{"compound": "hydrogen iodide", "space_group": "No. 15", "method": "r2SCAN+rVV10", "formation energy [eV/atom]": 0.01}
{"compound": "WTiO4", "space_group": "No. 12", "method": "GGA-PBEsol", "formation energy [eV/atom]": -2.55}
{"compound": "PdBa2H4", "space_group": "No. 139", "method": "r²SCAN", "formation energy [eV/atom]": -0.62}
{"compound": "CuZr2", "space_group": "No. 140", "method": "r²SCAN", "formation energy [eV/atom]": -0.11, "measured": "CuZr2 (I4/mmm): formation enthalpy = -33 kJ/mol, or -0.114 eV per atom (by calorimetry)"}
{"compound": "Hg3SiS2F6", "space_group": "No. 164", "method": "r2SCAN+rVV10", "formation energy [eV/atom]": -1.99}
{"compound": "half-Heusler SnAuEr", "space_group": "No. 216", "method": "r²SCAN", "formation energy [eV/atom]": -0.96}
{"compound": "RuLi2Si", "space_group": "No. 129", "method": "GGA-PBEsol", "formation energy [eV/atom]": -0.45}
{"compound": "K3Ni(CN)3", "space_group": "P63/m", "method": "r²SCAN", "formation energy [eV/atom]": -0.41}